Simulation summary

1. YScP$_{2}$O$_{8}$ (I-4m2, #119): GGA-PBEsol density 4.006 g/cm³, mean distance to the nearest neighbour 1.661 Å, lattice constant a 6.753 Å, lattice constant c 5.888 Å, mean distance from Y to its 8 nearest neighbours 2.293 Å, mean distance from Sc to its 8 nearest neighbours 2.244 Å
2. rock-salt CaS (Fm-3m, #225): GGA-PBEsol density 2.672 g/cm³, mean distance to the nearest neighbour 2.820 Å, lattice constant a 5.639 Å, mean distance from the Ca site to its 6 nearest neighbours 2.820 Å; vs experiment: density 2.602 g/cm³ (rock salt, 298 K, X-ray density), a = 5.68 Å (NaCl type, 298 K)
3. SrRh$_{2}$P$_{2}$ (I4/mmm, #139): GGA-PBEsol density 6.617 g/cm³, mean distance to the nearest neighbour 2.514 Å, lattice constant a 3.908 Å, lattice constant c 11.68 Å, mean distance from the Rh site to its 4 nearest neighbours 2.340 Å; vs experiment: a = 3.937, c = 11.715 Å (single crystal, 297.9 K, single-crystal X-ray diffraction)
4. Tl$_{2}$InGaSe$_{4}$ (I-42m, #121): GGA-PBEsol density 7.184 g/cm³, mean distance to the nearest neighbour 2.683 Å, lattice constant a 7.970 Å, lattice constant c 6.617 Å, mean distance from In to its 4 nearest neighbours 2.613 Å, mean distance from Ga to its 4 nearest neighbours 2.447 Å
5. WMoIrPt (Pmm2, #25): GGA-PBEsol density 18.75 g/cm³, mean distance to the nearest neighbour 2.722 Å, lattice constant a 2.738 Å, lattice constant b 4.434 Å, lattice constant c 4.865 Å, mean distance from the Pt site to its 12 nearest neighbours 2.755 Å
6. B1 ScN: GGA-PBEsol density 4.396 g/cm³, mean distance to the nearest neighbour 2.233 Å, lattice constant a 4.466 Å, mean distance from the Sc site to its 6 nearest neighbours 2.233 Å; vs experiment: density 4.21 g/cm³ (cubic, theoretical (fully dense) density), a = 4.498 Å (powder X-ray diffraction)
7. CdZnSe2 (R3m): GGA-PBEsol density 5.523 g/cm³, mean distance to the nearest neighbour 2.491 Å, lattice constant a 4.134 Å, lattice constant c 20.46 Å, mean distance from the Cd site to its 4 nearest neighbours 2.605 Å
8. TaNbCo6 (P-6m2): GGA-PBEsol density 11.28 g/cm³, mean distance to the nearest neighbour 2.451 Å, lattice constant a 5.102 Å, lattice constant c 4.097 Å, mean distance from the Nb site to its 12 nearest neighbours 2.560 Å
9. IrSn2 (Fm-3m): GGA-PBEsol density 11.16 g/cm³, mean distance to the nearest neighbour 2.749 Å, lattice constant a 6.348 Å, mean distance from the Ir site to its 8 nearest neighbours 2.749 Å; vs experiment: a = 6.34 Å (cF12)
10. CaF2-type PtGa$_{2}$, -3% (110) biaxial strain: GGA-PBEsol density 10.98 g/cm³, mean distance to the nearest neighbour 2.525 Å, shortest distance from Ga to its first shell of neighbours 2.525 Å, longest distance from Ga to its first shell of neighbours 2.566 Å, strain normal to the (110) plane 3.700 %
11. Ba$_{2}$TeS (P4/mmm, #123): GGA-PBEsol density 4.852 g/cm³, mean distance to the nearest neighbour 3.336 Å, mean distance from S to its 6 nearest neighbours 3.337 Å, mean distance from Te to its 6 nearest neighbours 3.337 Å
12. BeAlNi2 (Fm-3m): GGA-PBEsol density 6.168 g/cm³, mean distance to the nearest neighbour 2.376 Å, lattice constant a 5.487 Å, mean distance from Be to its 8 nearest neighbours 2.376 Å, mean distance from Al to its 8 nearest neighbours 2.376 Å
13. AgAuSn (R3m, #160): r²SCAN density 11.46 g/cm³, mean distance to the nearest neighbour 2.845 Å, lattice constant a 3.288 Å, lattice constant c 19.66 Å, mean distance from the Au site to its 12 nearest neighbours 3.070 Å
14. Cd$_{4}$Te$_{3}$S (Cm, #8): GGA-PBEsol density 5.664 g/cm³, mean distance to the nearest neighbour 2.673 Å, lattice constant a 16.55 Å, lattice constant b 4.477 Å, lattice constant c 7.730 Å, β of the conventional cell 117.8 °
15. delafossite CuAlO$_{2}$ (R-3m, #166): GGA-PBEsol density 5.124 g/cm³, mean distance to the nearest neighbour 1.869 Å, lattice constant a 2.851 Å, lattice constant c 16.93 Å, mean distance from the Al site to its 6 nearest neighbours 1.908 Å; vs experiment: density 5.104 g/cm³ (rhombohedral, X-ray), a = 2.858, c = 16.958 Å (delafossite)
16. V (Im-3m), -0.5% biaxial strain in the (001) plane: GGA-PBEsol density 6.556 g/cm³, mean distance to the nearest neighbour 2.559 Å, shortest distance from V to its first shell of neighbours 2.559 Å, longest distance from V to its first shell of neighbours 2.559 Å, strain normal to the (001) plane 0.579 %; vs experiment: unstrained V (bcc, Im-3m): density 6.1 g/cm³